Ag1 S2 Sb1 Se1 (space group No. 8) | vdW-DF3-opt1 (remark: doubtful: it includes the strain energy of another functional's geometry) | ΔHf: -0.15 eV per atom
beta-diniobium carbide, Na dopant on a Nb site (Na_Nb), 1 in every 18 substituted | r2SCAN meta-GGA | density of states within about 0.4 eV of the Fermi energy: 0.488 states/eV per atom
Co1 O6 Pt2 (space group No. 162) | DFT (PBEsol) | ΔHf: -0.56 eV per atom
(010) As4 Ga1 In4 Sb1 surface (space group No. 8), 8.6 Å thick | r2SCAN meta-GGA | avg. NN distance rNN: 2.578 angstrom | height difference between the highest and lowest nuclei in the film: 7.521 angstrom | minimum atomic pair distance r_min: 2.430 angstrom
(010) Cu1 Ge4 La2 Pt1 surface (space group No. 38), 10.9 Å thick | N12 | theoretical VBM–CBM gap: 0.00 eV
(010) Si10 V1 W4 surface (space group No. 69), 7.8 Å thick | HISS (remark: doubtful: it includes the strain energy of another functional's geometry) | surface energy σ: 2.93 J/m²
Ca1 Mg11 Pd1 (space group No. 12), Cd dopant on a Mg site (Cd_Mg) (next to 10 Mg), x_Cd = 9.09% | LDA (VWN) | density of states within about 0.4 eV of the Fermi energy: 0.470 states/eV per atom
KInSbH (space group R3m), (11-20) surface, 13.6 Å film | MS-PBEl (remark: doubtful: it includes the strain energy of another functional's geometry) | surface energy σ: 0.34 J/m²
N1 V3 Zn2 (space group No. 213), neutral O in an interstitial position (O_i), 24-atom cell, μi = μi(pure element) | BEEF-vdW | defect formation energy: -0.29 eV
KAuCl2 (space group C2/m), (100) surface, 4.1 Å film | r2SCAN meta-GGA | electron affinity χ: 2.03 eV
Cu2GeS2Se (space group Imm2), (010) surface, 5.6 Å film | DFT (PBEsol) | electron affinity χ: 4.69 eV
(001) Ag1 Ge2 Sr2 surface (space group No. 12), 9.8 Å thick | HISS | workfunction: 3.15 eV
Al3 Cu1 La3 Si2 (space group No. 157), In dopant on a Si site (In_Si), 1 in every 6 substituted | r2SCAN meta-GGA | substitutional energy: 0.52 eV
Ni4 Ru1 Si10 (space group No. 166), Ge dopant on a Si site (Ge_Si) (site 4 of 5), x_Ge = 3.33% | DFT (PBEsol) | unit-cell edge length a: 3.829 angstrom | c-axis lattice parameter: 47.53 angstrom | average nearest-neighbor distance at the 10-coordinate dopant site: 2.606 angstrom | volume change per atom: 0.516 %
Al2 Co2 Ti1, film, in (100) orientation,, about 11 Å thick, with ruthenium in place of the outermost aluminum | DFT (PBEsol) | avg. NN distance rNN: 2.425 angstrom | z_max − z_min of the atomic positions: 10.03 angstrom | distance from a substituted site to the nearest host atom in the film: 2.338 angstrom
Gd1 Mg2 Ni9 (space group No. 166), neutral missing Mg atom (v_Mg), 36-atom cell, μi = μi(pure element) | r2SCAN meta-GGA (remark: doubtful: it includes the strain energy of another functional's geometry) | defect formation energy: 2.55 eV
(100) ordered ZnS0.2Te0.8 surface (space group No. 44), 4.2 Å thick | DFT (PBEsol) | surface energy σ: 0.28 J/m²
Cu2 Mg1 (space group No. 194) | r2SCAN meta-GGA | ΔHf: -0.12 eV per atom [observed: Cu2 Mg1 (Fd-3m): formation enthalpy = -38.09 kJ/mol (calorimetry)]
Ba3 Ni1 O9 Ru2 (space group No. 164) | optB88-vdW (remark: not the ground state) | density of states within about 0.4 eV of the Fermi energy: 0.478 states/eV per atom | spin polarization around the Fermi energy: 4.21 % | highest spin moment of any atom: 1.585 Bohr magnetons
(100) C2 N1 Ti6 surface (space group No. 136), 7.4 Å thick | HSE06 hybrid DFT | workfunction: 2.89 eV
Au1 Cu1 Hf1 In1, film, in (110) orientation,, about 9 Å thick, with silver in place of the outermost copper | DFT (PBEsol) | density of states within about 0.2 eV of the Fermi energy: 0.465 states/eV per atom
C1 Ga1 N1 Ti3 (space group No. 164), Ge dopant on a Ga site (Ge_Ga), 1 in every 8 substituted | DFT (PBEsol) | substitutional energy: -0.28 eV
Ta2Nb5 (space group I4/mmm) | r²SCAN+SOC | density of states within about 0.4 eV of the Fermi energy: 1.355 states/eV per atom
(10-10) Ba2 Cu6 P3 surface (space group No. 189), 13.3 Å thick | r²SCAN+SOC (remark: doubtful: it includes the strain energy of another functional's geometry) | surface energy σ: 0.61 J/m²
Co4 Fe1 Pt1, film, in (10-10) orientation,, thickness t ≈ 10 Å | r2SCAN meta-GGA | workfunction: 4.32 eV
C1 Ge3 Si4 (space group No. 156), Sn dopant on a C site (Sn_C), 1 in every 4 substituted | HSE06 hybrid DFT | density of states within about 0.4 eV of the Fermi energy: 0.104 states/eV per atom
HfZr2AuN (space group P4/mmm) | PET-OMat-S (machine-learned potential) | V/N: 17.5 Å³ per atom
TaIr3Al2 (space group P4/mmm), In substituting for Al, 1 in 8 | DFT-LDA (remark: doubtful: it includes the strain energy of another functional's geometry) | substitutional energy: 2.66 eV
As1 B2 In1 P2 (space group No. 156), Se dopant on an As site (Se_As), 1 in every 4 substituted | PET-OMAD-S (machine-learned potential) | substitutional energy: 0.85 eV
H2 O3 V1 (space group No. 15), Ta dopant on a vanadium site (Ta_V), x_Ta = 25% | rVV10 | total magnetic moment per cell: 4 Bohr magnetons | highest spin moment of any atom: 1.052 Bohr magnetons
HfO2 (space group P42/nmc) | HSE06 hybrid DFT | theoretical VBM–CBM gap: 6.36 eV [observed: HfO2 (amorphous): band gap = 5.7 eV (electron energy loss spectroscopy)]
(0001) As1 Fr3 surface (space group No. 194), 17.0 Å thick | HSE06 hybrid DFT | density of states within about 0.2 eV of the Fermi energy: 0.558 states/eV per atom